Calculated properties

| Crystal | Space group | System | Method | Result | measured |
|---|---|---|---|---|---|
| PdPS | Pbcn | temperature: 300 | r2SCAN+rVV10 | r2SCAN-BTE phonon thermal conductivity at room temperature, maximised over all directions 35.38 W/(m·K); r2SCAN-BTE orientationally averaged lattice thermal conductivity at room temperature in the isotopically pure limit 23.79 W/(m·K); four-phonon scattering rate of heat-carrying phonons normalized to their total rate at room temperature (Boltzmann equation, r2SCAN functional) 6.1 %; Λ50 at room temperature (phonon BTE, r2SCAN) 188.9 nm; r2SCAN-BTE κl ∥ a at room temperature 3.64 W/(m·K); component of the lattice thermal conductivity tensor along b at room temperature (DFT-r2SCAN, BTE) 29.84 W/(m·K) | - |
| Cs4ZnSnBi2Te2 | Pccm | temperature: 300 | r²SCAN | r2SCAN-BTE phonon thermal conductivity at room temperature, maximised over all directions 0.67 W/(m·K); r2SCAN-BTE orientationally averaged lattice thermal conductivity at room temperature in the isotopically pure limit 0.40 W/(m·K); four-phonon scattering rate of heat-carrying phonons normalized to their total rate at room temperature (Boltzmann equation, r2SCAN functional) 11.1 %; Λ50 at room temperature (phonon BTE, r2SCAN) 13.4 nm; r2SCAN-BTE κl ∥ a at room temperature 0.30 W/(m·K); component of the lattice thermal conductivity tensor along b at room temperature (DFT-r2SCAN, BTE) 0.22 W/(m·K) | - |
| LaMoN3 | R3c | temperature: 300 | r²SCAN | r2SCAN-BTE phonon thermal conductivity at room temperature, maximised over all directions 5.49 W/(m·K); r2SCAN-BTE orientationally averaged lattice thermal conductivity at room temperature in the isotopically pure limit 5.29 W/(m·K); four-phonon scattering rate of heat-carrying phonons normalized to their total rate at room temperature (Boltzmann equation, r2SCAN functional) 4.5 %; Λ50 at room temperature (phonon BTE, r2SCAN) 19.2 nm; r2SCAN-BTE κl ∥ a at room temperature 5.49 W/(m·K); component of the lattice thermal conductivity tensor along b at room temperature (DFT-r2SCAN, BTE) 5.49 W/(m·K) | - |
| Mg3N2 | R-3c | temperature: 300 | r²SCAN | r2SCAN-BTE phonon thermal conductivity at room temperature, maximised over all directions 17.35 W/(m·K); r2SCAN-BTE orientationally averaged lattice thermal conductivity at room temperature in the isotopically pure limit 17.09 W/(m·K); four-phonon scattering rate of heat-carrying phonons normalized to their total rate at room temperature (Boltzmann equation, r2SCAN functional) 2.9 %; Λ50 at room temperature (phonon BTE, r2SCAN) 39.6 nm; r2SCAN-BTE κl ∥ a at room temperature 15.76 W/(m·K); component of the lattice thermal conductivity tensor along b at room temperature (DFT-r2SCAN, BTE) 15.76 W/(m·K) | - |
| CsMgAlP2 | Cccm | temperature: 300 | r²SCAN | r2SCAN-BTE phonon thermal conductivity at room temperature, maximised over all directions 6.71 W/(m·K); r2SCAN-BTE orientationally averaged lattice thermal conductivity at room temperature in the isotopically pure limit 4.58 W/(m·K); four-phonon scattering rate of heat-carrying phonons normalized to their total rate at room temperature (Boltzmann equation, r2SCAN functional) 13.9 %; Λ50 at room temperature (phonon BTE, r2SCAN) 10.9 nm; r2SCAN-BTE κl ∥ a at room temperature 1.22 W/(m·K); component of the lattice thermal conductivity tensor along b at room temperature (DFT-r2SCAN, BTE) 5.52 W/(m·K) | - |
| SmYbHf2Si8C3N11 | P1 | temperature: 300 | r²SCAN | r2SCAN-BTE phonon thermal conductivity at room temperature, maximised over all directions 2.41 W/(m·K); r2SCAN-BTE orientationally averaged lattice thermal conductivity at room temperature in the isotopically pure limit 2.19 W/(m·K); four-phonon scattering rate of heat-carrying phonons normalized to their total rate at room temperature (Boltzmann equation, r2SCAN functional) 8.7 %; Λ50 at room temperature (phonon BTE, r2SCAN) 2.7 nm; r2SCAN-BTE κl ∥ a at room temperature 2.40 W/(m·K); component of the lattice thermal conductivity tensor along b at room temperature (DFT-r2SCAN, BTE) 2.29 W/(m·K) | - |
| orthorhombic ZnGeN2 | - | temperature: 300 | r²SCAN | r2SCAN-BTE phonon thermal conductivity at room temperature, maximised over all directions 66.61 W/(m·K); r2SCAN-BTE orientationally averaged lattice thermal conductivity at room temperature in the isotopically pure limit 68.65 W/(m·K); four-phonon scattering rate of heat-carrying phonons normalized to their total rate at room temperature (Boltzmann equation, r2SCAN functional) 3.6 %; Λ50 at room temperature (phonon BTE, r2SCAN) 468.8 nm; r2SCAN-BTE κl ∥ a at room temperature 60.24 W/(m·K); component of the lattice thermal conductivity tensor along b at room temperature (DFT-r2SCAN, BTE) 64.00 W/(m·K) | - |
| BeGeN2 | Pna21 | temperature: 300 | r²SCAN | r2SCAN-BTE phonon thermal conductivity at room temperature, maximised over all directions 68.91 W/(m·K); r2SCAN-BTE orientationally averaged lattice thermal conductivity at room temperature in the isotopically pure limit 79.46 W/(m·K); four-phonon scattering rate of heat-carrying phonons normalized to their total rate at room temperature (Boltzmann equation, r2SCAN functional) 1.0 %; Λ50 at room temperature (phonon BTE, r2SCAN) 300.7 nm; r2SCAN-BTE κl ∥ a at room temperature 65.75 W/(m·K); component of the lattice thermal conductivity tensor along b at room temperature (DFT-r2SCAN, BTE) 68.91 W/(m·K) | - |
| Mg2RuO4 | Fd-3m | temperature: 300 | r²SCAN | r2SCAN-BTE phonon thermal conductivity at room temperature, maximised over all directions 9.84 W/(m·K); r2SCAN-BTE orientationally averaged lattice thermal conductivity at room temperature in the isotopically pure limit 10.02 W/(m·K); four-phonon scattering rate of heat-carrying phonons normalized to their total rate at room temperature (Boltzmann equation, r2SCAN functional) 14.7 %; Λ50 at room temperature (phonon BTE, r2SCAN) 17.1 nm; r2SCAN-BTE κl ∥ a at room temperature 9.84 W/(m·K); component of the lattice thermal conductivity tensor along b at room temperature (DFT-r2SCAN, BTE) 9.84 W/(m·K) | - |
| AgGaSnSiP4 | Pc | - | r²SCAN | r2SCAN-BTE phonon thermal conductivity at room temperature, maximised over all directions 13.70 W/(m·K); r2SCAN lattice thermal conductivity for 50 nm grains normalized to the bulk value at room temperature 18 % | - |
| WO3 | P6 | temperature: 300 | r²SCAN | r2SCAN-BTE phonon thermal conductivity at room temperature, maximised over all directions 6.62 W/(m·K); r2SCAN-BTE orientationally averaged lattice thermal conductivity at room temperature in the isotopically pure limit 3.29 W/(m·K); four-phonon scattering rate of heat-carrying phonons normalized to their total rate at room temperature (Boltzmann equation, r2SCAN functional) 7.8 %; Λ50 at room temperature (phonon BTE, r2SCAN) 6.3 nm; r2SCAN-BTE κl ∥ a at room temperature 1.53 W/(m·K); component of the lattice thermal conductivity tensor along b at room temperature (DFT-r2SCAN, BTE) 1.53 W/(m·K) | - |
| α-LiAlO2 | R-3m | temperature: 300 | r²SCAN | r2SCAN-BTE phonon thermal conductivity at room temperature, maximised over all directions 30.38 W/(m·K); r2SCAN-BTE orientationally averaged lattice thermal conductivity at room temperature in the isotopically pure limit 24.83 W/(m·K); four-phonon scattering rate of heat-carrying phonons normalized to their total rate at room temperature (Boltzmann equation, r2SCAN functional) 15.3 %; Λ50 at room temperature (phonon BTE, r2SCAN) 15.8 nm; r2SCAN-BTE κl ∥ a at room temperature 30.38 W/(m·K); component of the lattice thermal conductivity tensor along b at room temperature (DFT-r2SCAN, BTE) 30.38 W/(m·K) | LiAlO2 (P41212): thermal conductivity 13.5 W/(m K) (300 K, experimental value quoted from Ortiz et al.) |
| HgZn2S3 | Fdd2 | - | r²SCAN | r2SCAN-BTE phonon thermal conductivity at room temperature, maximised over all directions 1.88 W/(m·K) | - |
| Lu3Au3Sb4 | I-43d | temperature: 300 | r2SCAN+rVV10 | r2SCAN-BTE phonon thermal conductivity at room temperature, maximised over all directions 1.19 W/(m·K); r2SCAN-BTE orientationally averaged lattice thermal conductivity at room temperature in the isotopically pure limit 1.22 W/(m·K); four-phonon scattering rate of heat-carrying phonons normalized to their total rate at room temperature (Boltzmann equation, r2SCAN functional) 5.0 %; Λ50 at room temperature (phonon BTE, r2SCAN) 39.9 nm; r2SCAN-BTE κl ∥ a at room temperature 1.19 W/(m·K); component of the lattice thermal conductivity tensor along b at room temperature (DFT-r2SCAN, BTE) 1.19 W/(m·K) | - |
| ZnGa4P4S | R3m | temperature: 300 | r2SCAN+rVV10 | r2SCAN-BTE phonon thermal conductivity at room temperature, maximised over all directions 42.89 W/(m·K); r2SCAN-BTE orientationally averaged lattice thermal conductivity at room temperature in the isotopically pure limit 42.58 W/(m·K); four-phonon scattering rate of heat-carrying phonons normalized to their total rate at room temperature (Boltzmann equation, r2SCAN functional) 12.5 %; Λ50 at room temperature (phonon BTE, r2SCAN) 566.9 nm; r2SCAN-BTE κl ∥ a at room temperature 42.89 W/(m·K); component of the lattice thermal conductivity tensor along b at room temperature (DFT-r2SCAN, BTE) 42.89 W/(m·K) | - |
| Zn2InPS2 | Imm2 | temperature: 300 | r2SCAN+rVV10 | r2SCAN-BTE phonon thermal conductivity at room temperature, maximised over all directions 22.79 W/(m·K); r2SCAN-BTE orientationally averaged lattice thermal conductivity at room temperature in the isotopically pure limit 22.24 W/(m·K); four-phonon scattering rate of heat-carrying phonons normalized to their total rate at room temperature (Boltzmann equation, r2SCAN functional) 18.0 %; Λ50 at room temperature (phonon BTE, r2SCAN) 330.7 nm; r2SCAN-BTE κl ∥ a at room temperature 21.69 W/(m·K); component of the lattice thermal conductivity tensor along b at room temperature (DFT-r2SCAN, BTE) 22.79 W/(m·K) | - |
| delafossite AuAlO2 | R-3m | temperature: 300 | r²SCAN | r2SCAN-BTE phonon thermal conductivity at room temperature, maximised over all directions 40.49 W/(m·K); r2SCAN-BTE orientationally averaged lattice thermal conductivity at room temperature in the isotopically pure limit 38.69 W/(m·K); four-phonon scattering rate of heat-carrying phonons normalized to their total rate at room temperature (Boltzmann equation, r2SCAN functional) 12.2 %; Λ50 at room temperature (phonon BTE, r2SCAN) 47.9 nm; r2SCAN-BTE κl ∥ a at room temperature 40.49 W/(m·K); component of the lattice thermal conductivity tensor along b at room temperature (DFT-r2SCAN, BTE) 40.49 W/(m·K) | - |
| Be2AlAsSe2 | Cmc21 | temperature: 300 | r²SCAN | r2SCAN-BTE phonon thermal conductivity at room temperature, maximised over all directions 43.37 W/(m·K); r2SCAN-BTE orientationally averaged lattice thermal conductivity at room temperature in the isotopically pure limit 49.26 W/(m·K); four-phonon scattering rate of heat-carrying phonons normalized to their total rate at room temperature (Boltzmann equation, r2SCAN functional) 6.2 %; Λ50 at room temperature (phonon BTE, r2SCAN) 153.4 nm; r2SCAN-BTE κl ∥ a at room temperature 43.22 W/(m·K); component of the lattice thermal conductivity tensor along b at room temperature (DFT-r2SCAN, BTE) 42.27 W/(m·K) | - |
| ZnGa2GeN4 | I-42m | temperature: 300 | r²SCAN | r2SCAN-BTE phonon thermal conductivity at room temperature, maximised over all directions 91.82 W/(m·K); r2SCAN-BTE orientationally averaged lattice thermal conductivity at room temperature in the isotopically pure limit 97.98 W/(m·K); four-phonon scattering rate of heat-carrying phonons normalized to their total rate at room temperature (Boltzmann equation, r2SCAN functional) 3.0 %; Λ50 at room temperature (phonon BTE, r2SCAN) 352.9 nm; r2SCAN-BTE κl ∥ a at room temperature 86.88 W/(m·K); component of the lattice thermal conductivity tensor along b at room temperature (DFT-r2SCAN, BTE) 86.88 W/(m·K) | - |
| ordered AuIn0.5Ga0.5Te2 | I-4 | - | r²SCAN | r2SCAN-BTE phonon thermal conductivity at room temperature, maximised over all directions 2.90 W/(m·K) | - |
| Cs4HgGa12Sb6P4 | R3 | - | r²SCAN | r2SCAN-BTE phonon thermal conductivity at room temperature, maximised over all directions 0.85 W/(m·K) | - |
| ordered CdSe0.8S0.2 | P3m1 | - | r2SCAN+rVV10 | r2SCAN-BTE phonon thermal conductivity at room temperature, maximised over all directions 4.78 W/(m·K) | - |
| Ba2AuP | Fm-3m | temperature: 300 | r²SCAN | r2SCAN-BTE phonon thermal conductivity at room temperature, maximised over all directions 1.17 W/(m·K); r2SCAN-BTE orientationally averaged lattice thermal conductivity at room temperature in the isotopically pure limit 1.17 W/(m·K); four-phonon scattering rate of heat-carrying phonons normalized to their total rate at room temperature (Boltzmann equation, r2SCAN functional) 15.1 %; Λ50 at room temperature (phonon BTE, r2SCAN) 4.8 nm; r2SCAN-BTE κl ∥ a at room temperature 1.17 W/(m·K); component of the lattice thermal conductivity tensor along b at room temperature (DFT-r2SCAN, BTE) 1.17 W/(m·K) | - |
| OsAsS | Pbca | - | r2SCAN+rVV10 | r2SCAN-BTE phonon thermal conductivity at room temperature, maximised over all directions 31.93 W/(m·K) | - |